compound  space group  theory  remark  mean atomic volume [A^3/atom]  experiment
Cs3Au2I  C2/c  DFT (r2SCAN)  -  52.0  -
MnFe2F8  I-42m  DFT (r2SCAN)  not the ground state  11.5  -
Pd4AuZn5  P4/mmm  DFT-PBEsol  -  14.0  -
PtPd  P-6m2  EAM (force field)  -  14.9  -
Y6Al2O  Fm-3m  DFT (r2SCAN)  -  24.3  -
Si4As3NO2  P1  SevenNet-0 (machine-learned potential)  -  18.2  -
CaTl3  Pm-3m  DFT (r2SCAN)  -  28.1  volume 27.54 Å³/atom (diffraction)
CdMg4ZnO6  Cm  MACE-MPA-0+D3(BJ) (machine-learned potential)  -  12.6  -
SrNiS2O  Cmcm  PET-MAD-S 1.6 (machine-learned potential)  -  17.2  -
Mg3SnSTeSe2  Cm  hybrid DFT (HSE06)  -  23.0  -
Co4PdNi  P-6m2  DFT-PBEsol  -  11.3  -
V3Mo3Si2  R32  PET-MAD-S 1.6 (machine-learned potential)  -  13.6  -